DFT results

A neutral vacant iron site in PtFeMnTi (space group F-43m) (32-atom cell) was studied in PBEsol, where its average outward displacement of the defect's nearest neighbors equals -0.041 Å and its maximum host-atom displacement equals 0.049 Å.

A sheet of Mo2WS3Te3 (space group Cm) (2 layers) was studied in PET-OMat-S+D3(BJ) (machine-learned potential), where its cleavage energy Ecl equals 0.67 J m-2.

Scandium substituting for calcium (4-fold site) in PdCa4N2 (space group Cmcm) (1 in 16) was studied in mBEEF (remark: doubtful: it includes the strain energy of another functional's geometry), where its substitution energy equals -0.55 eV.

Within PBEsol, CaCs2Cl2I2 (space group I4/mmm) is found to have a lowest zone-center optical phonon frequency (negative if imaginary) of 29.12 cm⁻¹.

Experimentally, BiBO3 (P21/c) has a volume of 13.07 Å³/atom (diffraction). Within r²SCAN+D3(BJ), BiBO3 (space group P21/c) is found to have a V/N of 12.9 Å³ per atom.

Bismuth substituting for titanium in orthorhombic calcium titanate (1 in 8) was studied in PBEsol (remark: doubtful), where its total magnetization of the cell equals 0.091 μB and its largest local spin magnetic moment μ_spin equals 0.013 μB.

Within r²SCAN+rVV10, arsenic substituting for selenium in WSeTe (space group Pmmn) (1 in 8) is found to have a calculated maximum gap around the Fermi energy of 0.603 eV and a calculated gap between the highest occupied and lowest unoccupied levels of 0.000 eV.

Within HSE06, HgCdZnMgTe4 (space group I-4) is found to have a V/N of 33.2 Å³ per atom.

Within r2SCAN, a (100) slab of LaTeSe2O (space group P4/nmm) (8.2 Å film) is found to have a WF of 4.59 eV.

Within LDA, selenium substituting for chlorine (3-fold site) in Mn3Na2Cl8 (space group R-3m) (1 in 16) is found to have a total magnetization of the cell of 29 μB and a largest local spin magnetic moment μ_spin of 4.300 μB.

Cd substituting for Sn in Cu5Sn (space group F-43m) (1 in 4) was studied in vdW-DF3-opt2, where its density of states within about 0.4 eV of the Fermi energy equals 0.376 states/eV per atom.

Within r2SCAN, the (101) surface of AgZn4 (space group I4/mmm) (8.2 Å film) is found to have a specific surface energy of 0.82 J m-2.

A neutral W-on-Ta antisite (site 1 of 2) in V2WTa2C5 (space group R3m) (40-atom cell) was studied in r2SCAN (remark: doubtful: the cells may differ in a second way, such as a distortion that only some of them made, so their differences needn't come from the stated change), where its density of states within about 0.4 eV of the Fermi energy equals 0.441 states/eV per atom.

Within vdW-DF2, LaHBr2 (space group P63/mmc) is found to have a formation energy per atom of -1.94 eV per atom.

Ag4Au3Mg2 (space group C2/m) was studied in PBEsol, where its formation energy per atom equals -0.29 eV per atom.

Neutral antisite zirconium on the gold sublattice in SnInAuZr (space group Pmmm) (32-atom cell) was studied in HSE06, where its density of states within about 0.4 eV of the Fermi energy equals 0.383 states/eV per atom.

Within PET-OMAD-S (machine-learned potential), Zr6N6Te2S (space group P-31m) is found to have a bulk modulus B0 of 144 GPa.

Within HSE06, the (110) surface of ScHfCuGa (space group F-43m) (6.9 Å film) is found to have a calculated band gap of 0.00 eV.

Within LDA, a (10-10) slab of Pd3Ca2Sb (space group P63/mmc) (4.8 Å film) is found to have a WF of 2.68 eV.

Indium substituting for tin in SnGd3O (space group C222) (1 in 6) was studied in PBEsol, where its density of states within about 0.4 eV of the Fermi energy equals 1.344 states/eV per atom, its total magnetization of the cell equals 0.091 μB, its largest local spin magnetic moment μ_spin equals 6.913 μB and its spin polarization P close to the Fermi level equals -0.19 %.

Neutral antisite tin on the indium sublattice (site 2 of 7) in Sn2In7Ag3 (space group P3m1) (36-atom cell) was studied in PBEsol, where its average outward displacement of the defect's nearest neighbors equals -0.018 Å and its maximum host-atom displacement equals 0.126 Å.

A (100) slab of Ti3Se (space group I-4) (10.1 Å film) was studied in r2SCAN, where its WF equals 3.26 eV.

A (100) slab of Bi2Te2Se (space group P21/m) (12.3 Å film) was studied in LAK (remark: doubtful: it includes the strain energy of another functional's geometry), where its specific surface energy equals 0.09 J m-2.

Within r2SCAN, the (001) surface of LiScF4 (space group I41/a) (10.0 Å film) is found to have a CBM depth below vacuum of 2.98 eV.